First-principles data

SrZnOsO4 (I4mm) by MACE-MPA-0 (machine-learned potential) → volume per atom 13.3 A^3/atom
body-centered cubic Mo, at 10 GPa by spline MEAM (force field) → volume per atom 15.3 A^3/atom; vs experimental value: Mo (Im-3m) at ambient pressure: volume = 15.59 Å³/atom (diffraction)
SiGe (P3m1) by PET-MAD-S 1.6 (machine-learned potential) → volume per atom 21.4 A^3/atom
Mo4S5SeTe2 (P3m1), at 1 GPa by PBE+D3(BJ) → volume per atom 18.7 A^3/atom
BaSrZr2O6 (Imm2) by DFT (r2SCAN) → volume per atom 14.4 A^3/atom
hafnium zirconium nitride (HfZr3N4) (C2/m), +2.4% uniaxial strain parallel to [010] by DFT (r2SCAN) → volume per atom 12.1 A^3/atom
TiTa5Ru6 intermetallic (P2/m), at 6 GPa by PET-OMAD-S (machine-learned potential) → volume per atom 14.9 A^3/atom
cesium potassium chloride (CsKCl2) (R-3m) by DFT (LDA) → volume per atom 32.7 A^3/atom
wurtzite InAs (P6_3mc) by DFT (LDA) → volume per atom 27.6 A^3/atom; vs experimental value: InAs (F-43m): volume = 27.79 Å³/atom (diffraction)
Mo6RuNi intermetallic (Pm-3), -4.5% uniaxial strain parallel to [001] by DFT (PBEsol) → volume per atom 14.3 A^3/atom
GaAl2B2As5 (Imm2) by MACE-MPA-0+D3(BJ) (machine-learned potential) → volume per atom 18.7 A^3/atom
VWGe2Si2 (P4/mmm), under biaxial strain of -2% in the (001) plane by optB86b-vdW → volume per atom 13.7 A^3/atom
iron nickel arsenide (Fe3NiAs4) (Pm) by DFT (LDA) → volume per atom 12.7 A^3/atom
Hg2Zn2S3Se (P3m1) by PET-OMAD-S (machine-learned potential) → volume per atom 22.9 A^3/atom
Pb2ZrSnO6 (Pmm2) by DFT (r2SCAN) → volume per atom 14.2 A^3/atom
barium calcium selenide (BaCaSe2) (R-3m), at 6 GPa by MACE-MPA-0 (machine-learned potential) → volume per atom 28.3 A^3/atom